Calculated properties

orthorhombic Nb2 O5 (space group Pmmn, #59)
functional: PBE0@PBE
calculated smallest valence-to-conduction band gap at the same k-point: 5.469 eV
experimental value: Nb2 O5 (orthorhombic, Pbam): band gap 3.5 eV

marcasite-type RuP2 (space group Pnnm)
functional: GGA-PBEsol
calculated smallest valence-to-conduction band gap at the same k-point: 0.955 eV

orthorhombic Hf3 O8 Zr1 (space group Amm2, #38)
functional: r2SCAN+rVV10
calculated smallest valence-to-conduction band gap at the same k-point: 5.032 eV

orthorhombic Al1 As2 B3 N2 (space group Pmm2, #25), at p = 4 GPa
functional: HSE06
calculated smallest valence-to-conduction band gap at the same k-point: 1.376 eV

cubic H6 K2 Pt1 (space group Fm-3m, #225), +2.4% (110) biaxial strain
functional: HSE06
calculated smallest valence-to-conduction band gap at the same k-point: 5.088 eV

ScGa2N3 (space group P3m1)
functional: GGA-PBEsol
calculated smallest valence-to-conduction band gap at the same k-point: 1.912 eV

tetragonal Pb5 S1 Te4 (space group I4/mmm, #139), at p = 3 GPa
functional: HSEsol
calculated smallest valence-to-conduction band gap at the same k-point: 0.433 eV

NiAs-type MnSe, -1% (0001) biaxial strain
functional: PBE0
remark: doubtful: the step to a band edge, which was taken from another method's bands, may not hold here
calculated smallest valence-to-conduction band gap at the same k-point: 3.171 eV
experimental value: MnSe (F-43m): band gap 3.4 eV (film)

orthorhombic Al1 Ga2 N3 (space group Cmc21, #36)
functional: HSE06@PBE
calculated smallest valence-to-conduction band gap at the same k-point: 4.013 eV
experimental value: Al1 Ga2 N3 (alloy, P63mc): band gap 4.09 eV (film, photoluminescence peak)

orthorhombic Hg1 I1 P1 Sr1 (space group Pmm2, #25), lattice fixed to that of SrHgPBr
functional: HSEsol
calculated smallest valence-to-conduction band gap at the same k-point: 1.446 eV

orthorhombic Cu2 Ga1 In1 O4 (space group Pnnm, #58), -1% (100) biaxial strain
functional: BLYP
calculated smallest valence-to-conduction band gap at the same k-point: 0.358 eV

cotunnite-type CaH2 (space group Pnma)
functional: HSE06@PBE
calculated smallest valence-to-conduction band gap at the same k-point: 5.009 eV

trigonal Se (space group P3221)
functional: LDA
calculated smallest valence-to-conduction band gap at the same k-point: 0.427 eV
experimental value: smallest direct gap 1.95 eV (at an unstated temperature)

w-BN (space group P63mc, #186), -2.4% strain applied along the [1-100] axis
functional: HSE06@PBE
calculated smallest valence-to-conduction band gap at the same k-point: 9.882 eV
experimental value: BN (hexagonal (layered), P63/mmc): smallest direct gap 6.42 eV (film, 300 K, photocurrent excitation spectroscopy)

rutile GeO2
functional: HSEsol
calculated smallest valence-to-conduction band gap at the same k-point: 3.042 eV
experimental value: band gap 4.68 eV (rutile)

tetragonal SrZrO3 (space group I4/mcm)
functional: LDA
calculated smallest valence-to-conduction band gap at the same k-point: 3.709 eV